DFT results

GGA-PBEsol gives rhombohedral Al4C3 in R-3m, #166 (remark: without LO-TO splitting) a highest optical phonon frequency at Γ of 860 cm^-1. As measured, Al4C3 (R-3m) has a highest zone-centre phonon of 864 cm⁻¹ (the highest of six Raman-active modes, at room temperature, by Raman spectroscopy, on a powder).
GGA-PBEsol gives CdHgSSe in P6_3mc, #186 (remark: without LO-TO splitting) a highest optical phonon frequency at Γ of 273 cm^-1.